Simulation summary

trigonal gadolinium oxyselenide (P-3m1); SevenNet-0 (machine-learned potential); volume: 18.3 A^3/atom; vs expt.: volume = 17.81 Å³/atom (diffraction)
monoclinic Ca2VN3 (001) (C2/c), 17.2 Å thick film; PBE0; calculated band-gap energy: 3.40 eV
rhombohedral TiCrC2 (11-20) (R-3m), 8.8 Å thick film; DFT-LDA (remark: doubtful: it includes the strain energy of another functional's geometry); surface energy per unit area: 3.30 J/m^2
InGaAlSb3 (P3m1), Cd substituting for In, under +1% of biaxial strain in the (0001) plane (on the ordered crystal's own axes), 1 in 4; DFT (PBE); substitutional energy: 0.43 eV
rhombohedral ZrSiC2 (11-20) (R3m), 6.6 Å thick film; DFT (PBEsol); EA: 2.92 eV
cubic KNaTaNbO6 (F-43m); MACE-MPA-0 (machine-learned potential) (remark: doubtful: the cell and its end members may not have kept one structure); E_mix (ref. K2TaNbO6 and Na2TaNbO6, both Fm-3m): 3.665 meV per atom
monoclinic HfSSe (P2/m), free-standing 2D crystal, number of layers: 2; rev-vdW-DF2; EA: 5.40 eV
zirconium trisulphide, free-standing 2D crystal; DFT-LDA; EA: 5.14 eV
GeC (C2); DFT (PBE); lattice parameter a: 4.188 Å; unit cell dimension b: 20.88 Å; lattice constant c: 2.720 Å
rhombohedral InAlAsSb (11-20) (R3m), 6.5 Å thick film; DFT (PBEsol); surface energy per unit area: 0.62 J/m^2
tungsten(IV) sulfide, neutral vacant W site (VW) in a sheet, 36 atoms/cell; revTPSS; calculated widest band gap in the vicinity of the Fermi level: 0.691 eV; calculated E_LUMO − E_HOMO: 0.280 eV
monoclinic GeSi2N4 (P2_1/m), C at the N position (CN) (site 2 of 4), x_C = 12.5%; hybrid DFT (HSE06); calculated widest band gap in the vicinity of the Fermi level: 1.906 eV; calculated E_LUMO − E_HOMO: 1.602 eV; net magnetic moment of the simulation cell (spin only): 1 Bohr magnetons; max. atomic spin moment ms: 0.380 Bohr magnetons
zincblende gallium bismide; PET-OMat-S (machine-learned potential); volume: 33.9 A^3/atom
orthorhombic strontium magnesium tetrafluoride (010) (Cmc2_1), 22.1 Å thick film; DFT-LDA; IP: 7.97 eV
trigonal W2NbCrN4 (P3m1), S at the N position (SN) (site 6 of 8), x_S = 12.5%; rev-vdW-DF2; DOS within ~0.4 eV of EF: 0.532 states/eV per atom
monoclinic TaSn2S3Se3 (Cm), free-standing 2D crystal, number of layers: 2; PBE+D3(BJ) (remark: doubtful); workfunction: 5.43 eV
cubic K2RbBi (Fm-3m); PET-MAD-S 1.6 (machine-learned potential) (remark: doubtful: the cell and its end members may not have kept one structure); E_mix (ref. Rb3Bi and K3Bi, both Fm-3m): -21.72 meV per atom
monoclinic Cs4SnGeI11Cl (Cm); PET-OMAD-S (machine-learned potential); highest phonon frequency at q = 0 for the cell used in the calculation: 256.8 1/cm; E_mix (ref. Cs4SnGeCl12 and Cs4SnGeI12, both R-3m): 6.578 meV per atom
monoclinic Sn3SiS8 (C2/m), free-standing 2D crystal, number of layers: 2; PBE+D3(BJ); calculated lowest direct band-gap energy E_dir: 1.218 eV
rhombohedral Hf2CO (R-3m); DFT (r2SCAN); lattice parameter a: 3.246 Å; lattice constant c: 16.05 Å
monoclinic Sc2In2AlN5 (C2/m), neutral vacant N site (VN) (next to 2 In and 4 Sc), 30 atoms/cell; hybrid DFT (HSE06) (remark: doubtful); net magnetic moment of the simulation cell (spin only): 0.000 Bohr magnetons; max. atomic spin moment ms: 0.000 Bohr magnetons
tetragonal Co2NiSi6 (100) (I4/mmm), 3.8 Å thick film; DFT (r2SCAN); density of states at the Fermi level: 0.444 states/eV per atom
orthorhombic MgZn3O4 (010) (Amm2), 11.9 Å thick film; DFT (PBE); IP: 5.89 eV
rhombohedral ZnBi2Te4 (R-3m); DFT (PBE) (remark: doubtful: it includes the strain energy of another functional's geometry); formation enthalpy: -0.21 eV atom⁻¹